Simulation summary

PBEsol run on HfZr2N3 in I4/mmm, (100) in-plane biaxial strain of -1% finished: unit-cell edge length c = 13.47 angstrom, theoretical density = 9.699 g/cc, nearest-neighbor distance averaged over all atoms = 2.233 angstrom, smallest first-neighbour distance of nitrogen = 2.202 angstrom, longest N–X distance (X = first-shell neighbor) = 2.272 angstrom, relative change in the (100) interplanar spacing = 0.710 %
PBE run on MgCdSSe in P3m1, (10-10) in-plane biaxial strain of -0.8% finished: unit-cell edge length c = 6.810 angstrom, theoretical density = 3.934 g/cc, nearest-neighbor distance averaged over all atoms = 2.546 angstrom, smallest first-neighbour distance of cadmium = 2.559 angstrom, longest Cd–X distance (X = first-shell neighbor) = 2.633 angstrom, relative change in the (10-10) interplanar spacing = 0.817 %
r2SCAN run on MoPd2NiGe2 in P-4m2, (100) in-plane biaxial strain of -2.4% finished: unit-cell edge length c = 6.606 angstrom, theoretical density = 9.657 g/cc, relative change in the (100) interplanar spacing = 3.985 %
PBE run on 19H-SiC, (10-10) in-plane biaxial strain of -1% finished: unit-cell edge length c = 47.70 angstrom, theoretical density = 3.210 g/cc, nearest-neighbor distance averaged over all atoms = 1.886 angstrom, smallest first-neighbour distance of silicon = 1.885 angstrom, longest Si–X distance (X = first-shell neighbor) = 1.895 angstrom, relative change in the (10-10) interplanar spacing = 0.342 %; vs experiment: unstrained SiC (phase not stated): density 3.2 g/cm³ (fiber); unstrained SiC (α, 19-layer, P3m1): a = 3.073, c = 47.75 Å
PBEsol run on MoWO6 in P4mm, uniaxial strain ∥ [100]: -1.5% finished: unit-cell edge length c = 4.003 angstrom, theoretical density = 5.628 g/cc, nearest-neighbor distance averaged over all atoms = 1.802 angstrom, longest O–X distance (X = first-shell neighbor) = 1.891 angstrom, average transverse strain = 0.556 %
PBEsol run on CoNiSi4 in R-3m, uniaxial strain ∥ [11-20]: +1% finished: unit-cell edge length c = 37.00 angstrom, theoretical density = 5.005 g/cc, nearest-neighbor distance averaged over all atoms = 2.280 angstrom, smallest first-neighbour distance of silicon = 2.246 angstrom, longest Si–X distance (X = first-shell neighbor) = 2.684 angstrom, average transverse strain = -0.282 %
PBEsol run on Al2AsP in R3m, (11-20) in-plane biaxial strain of +1% finished: unit-cell edge length c = 39.01 angstrom, theoretical density = 3.022 g/cc, nearest-neighbor distance averaged over all atoms = 2.408 angstrom, smallest first-neighbour distance of phosphorus = 2.386 angstrom, longest P–X distance (X = first-shell neighbor) = 2.415 angstrom, relative change in the (11-20) interplanar spacing = -0.618 %
rev-vdW-DF2 run on Re4S2SeTe5 in P3m1 (remark: doubtful) finished: unit-cell edge length c = 27.18 angstrom
PBE run on Ga5AlN6 in P3m1, (10-10) in-plane biaxial strain of -1.2% finished: unit-cell edge length c = 15.44 angstrom, theoretical density = 5.589 g/cc, nearest-neighbor distance averaged over all atoms = 1.938 angstrom, smallest first-neighbour distance of nitrogen = 1.892 angstrom, longest N–X distance (X = first-shell neighbor) = 1.966 angstrom, relative change in the (10-10) interplanar spacing = 0.740 %
PBEsol run on SrRu2As2 in I4/mmm, uniaxial strain ∥ [100]: -3% finished: unit-cell edge length c = 11.22 angstrom, theoretical density = 7.683 g/cc, nearest-neighbor distance averaged over all atoms = 2.572 angstrom, smallest first-neighbour distance of ruthenium = 2.389 angstrom, longest Ru–X distance (X = first-shell neighbor) = 2.417 angstrom, average transverse strain = 1.435 %; vs experiment: unstrained SrRu2As2 (ThCr2Si2-type tetragonal, I4/mmm): a = 4.171, c = 11.184 Å (powder XRD)
PBE run on TaTiN in P4/nmm, -1% biaxial strain in the (100) plane finished: unit-cell edge length c = 7.993 angstrom, theoretical density = 10.64 g/cc, nearest-neighbor distance averaged over all atoms = 2.210 angstrom, smallest first-neighbour distance of titanium = 2.230 angstrom, longest Ti–X distance (X = first-shell neighbor) = 2.230 angstrom
PBE run on Ti2CoCu in P4/mmm, (100) in-plane biaxial strain of +1% finished: unit-cell edge length c = 6.353 angstrom, theoretical density = 6.480 g/cc, nearest-neighbor distance averaged over all atoms = 2.609 angstrom, smallest first-neighbour distance of titanium = 2.586 angstrom, longest Ti–X distance (X = first-shell neighbor) = 3.329 angstrom, relative change in the (100) interplanar spacing = -1.389 %
PBE run on VMo2TaC4 in R3m, (10-10) in-plane biaxial strain of -4.5% finished: unit-cell edge length c = 28.59 angstrom, theoretical density = 10.01 g/cc, nearest-neighbor distance averaged over all atoms = 2.102 angstrom, smallest first-neighbour distance of carbon = 2.039 angstrom, longest C–X distance (X = first-shell neighbor) = 2.232 angstrom, relative change in the (10-10) interplanar spacing = 4.067 %
PBEsol run on Mg2SiO4 in P-3m1, (10-10) in-plane biaxial strain of +1.5% finished: unit-cell edge length c = 4.862 angstrom, theoretical density = 3.126 g/cc, nearest-neighbor distance averaged over all atoms = 1.779 angstrom, smallest first-neighbour distance of magnesium = 2.067 angstrom, longest Mg–X distance (X = first-shell neighbor) = 2.252 angstrom, relative change in the (10-10) interplanar spacing = -1.123 %; vs experiment: unstrained Mg2SiO4 (forsterite, Pnma): density 3.2 g/cm³ (specific gravity)
PBE+D3(BJ) run on CdSnO2 in P4mm finished: unit-cell edge length c = 4.326 angstrom, theoretical density = 6.415 g/cc, nearest-neighbor distance averaged over all atoms = 2.221 angstrom
r2SCAN run on La2Mn2O3Se2 in I4/mmm, -2% uniaxial strain along [100] finished: unit-cell edge length c = 19.31 angstrom, theoretical density = 6.129 g/cc, nearest-neighbor distance averaged over all atoms = 2.344 angstrom, smallest first-neighbour distance of manganese = 2.014 angstrom, longest Mn–X distance (X = first-shell neighbor) = 2.068 angstrom, average transverse strain = 0.732 %; vs experiment: unstrained La2Mn2O3Se2 (I4/mmm): c = 18.85 Å (powder, 295 K, combined X-ray and neutron Rietveld refinement)
PBEsol run on Mg2InAl3O8 in R-3m, (10-10) in-plane biaxial strain of -1.5% finished: unit-cell edge length c = 14.62 angstrom, theoretical density = 4.353 g/cc, nearest-neighbor distance averaged over all atoms = 1.936 angstrom, smallest first-neighbour distance of oxygen = 1.902 angstrom, longest O–X distance (X = first-shell neighbor) = 2.120 angstrom, relative change in the (10-10) interplanar spacing = 1.170 %
PBE run on PbSnCl4 in R-3m, (11-20) in-plane biaxial strain of -3.6% finished: unit-cell edge length c = 23.42 angstrom, theoretical density = 4.640 g/cc, nearest-neighbor distance averaged over all atoms = 2.937 angstrom, smallest first-neighbour distance of tin = 2.926 angstrom, longest Sn–X distance (X = first-shell neighbor) = 3.063 angstrom, relative change in the (11-20) interplanar spacing = 4.265 %
PBEsol run on Hg2SSe in P3m1 (remark: doubtful) finished: unit-cell edge length c = 13.92 angstrom
PBE run on BaFeCoAs2 in I-4m2, (100) in-plane biaxial strain of -1.2% finished: unit-cell edge length c = 12.75 angstrom, theoretical density = 6.840 g/cc, nearest-neighbor distance averaged over all atoms = 2.524 angstrom, smallest first-neighbour distance of arsenic = 2.310 angstrom, longest As–X distance (X = first-shell neighbor) = 2.328 angstrom, relative change in the (100) interplanar spacing = 0.749 %